Computed values

| Crystal | Symmetry | Functional | V/N [Å³ per atom] | experimental value |
|---|---|---|---|---|
| titanium diselenide | I41/amd | LDA | 20.7 | TiSe2 (P-3m1): volume = 21.60 Å³/atom (diffraction) |
| zinc telluride | - | PET-OMAD-S (machine-learned potential) | 28.0 | volume = 28.22 Å³/atom (diffraction) |